crystal	symmetry	case	experiment	functional	remark	result
ScRbGeBr$_3$Cl$_3$	P1	-	-	DFT (PBEsol)	doubtful	hole mass (harmonic mean over directions) 3.963 m_e
In3AsS2Se4	Cm	-	-	MACE-MPA-0+D3(BJ) (machine-learned potential)	without LO-TO splitting	top optical phonon 252 cm-1
Ca$_3$S$_2$Se	P$\bar{3}$m1	-	-	DFT (PBEsol)	-	hole mass (harmonic mean over directions) 0.468 m_e; shear modulus (Hill average) 39.29 GPa; Young's modulus (Hill average) 96.23 GPa; elastic constant C11 107.8 GPa; elastic constant C12 29.64 GPa
KSO$_4$	P$\bar{1}$	-	volume 14.60 Å³/atom (diffraction)	PBE0	doubtful: it relaxed to a cell whose proportions differ from the given one's by over 8%	volume 16.3 Å³/atom
ordered MgS$_{0.2}$Se$_{0.8}$	Immm	+1.2% axial strain in the [010] direction	-	DFT (PBEsol)	-	calculated smallest direct gap 1.829 eV
In-Au-Bi compound InAu$_2$Bi	Pmmn	-	-	BEEF-vdW	-	density of states within about 0.2 eV of the Fermi level 0.411 states/eV per atom
Bi1 Cs1 Li4 Rb1 Sb1	Pmm2	under 4 GPa	-	GW (G0W0@HSE06)	-	calculated smallest direct gap 1.938 eV
nickel iron sulfide NiFeS$_2$	P$\bar{4}$m2	-	-	hybrid DFT (HSE06)	doubtful: it includes the strain energy of another functional's geometry	energy of formation -0.55 eV/atom
scandium niobium oxide Sc$_3$NbO	Pm$\bar{3}$m	-	-	DFT (LDA)	-	lowest optical phonon at the zone centre (negative if imaginary) 138.5 cm⁻¹
ordered Sn$_{0.4}$Si$_{0.1}$Ge$_{0.5}$	R3m	-	-	optB88-vdW	-	density of states within about 0.4 eV of the Fermi level 0.070 states/eV per atom
ordered ZnS$_{0.4}$Se$_{0.2}$Te$_{0.4}$	R3m	-	-	DFT (r2SCAN)	-	mean electron mass 0.15 m_e
Si$_4$GeC$_3$	P$\bar{4}$3m	-	-	DFT (r2SCAN)	-	density of states within about 0.4 eV of the Fermi level 0.144 states/eV per atom; highest zone-centre vibration of the computed cell 664.1 cm⁻¹; energy of mixing from SiC and SiGe in the F-43m structure 424.7 meV/atom
sodium yttrium oxide NaYO$_2$	P6$_3$/mmc	+2% axial strain in the [11$\bar{2}$0] direction	-	DFT (r2SCAN)	-	lowest optical phonon at the zone centre (negative if imaginary) 30.27 cm⁻¹; mean electronic relative permittivity 3.337; long-wavelength refractive index (mean over directions) 1.827
W$_2$Si$_3$C$_5$	P3m1	-	-	DFT (PBEsol)	-	density of states within about 0.2 eV of the Fermi level 0.356 states/eV per atom; shear modulus (Hill average) 119.8 GPa; Young's modulus (Hill average) 306.6 GPa; elastic constant C11 431.0 GPa; elastic constant C12 136.0 GPa; elastic constant C13 114.5 GPa
Ba$_6$SeTe$_3$S$_2$	C2	-	-	DFT (PBEsol)	-	density 5.017 g/cm³; mean distance to the nearest neighbour 3.251 Å; lattice constant a 8.191 Å; lattice constant b 14.19 Å; lattice constant c 8.185 Å; β of the conventional cell 110.0 °
lutetium gallium selenide LuGaSe$_2$	R$\bar{3}$m	-	-	PET-OMat-S (machine-learned potential)	-	lowest optical phonon at the zone centre (negative if imaginary) 55.38 cm⁻¹